Calculated properties

| compound | space group | system | method | computed band gap E$_g$ [eV] | measured |
|---|---|---|---|---|---|
| PtS$_2$ (platinum disulfide) | P$\bar{3}$m1, trigonal | 2D form, N = 2 layers | HSE06 hybrid DFT | 1.50 | PtS2 (1T layered, P-3m1): band gap = 1.03 eV (few layers, film, 3.8 nm, 77 K, STS) |
| TiIrSi2 | Pmc21 | (010) surface, 14.0 Å film | r2SCAN meta-GGA | 0.00 | - |
| Cd2Zn3S3Se2 | R3m | (11-20) surface, 6.0 Å film | HSE06 hybrid DFT | 3.17 | - |
| Ni2GeSi | P21 | (100) surface, 9.1 Å film | DFT (PBE) | 0.00 | - |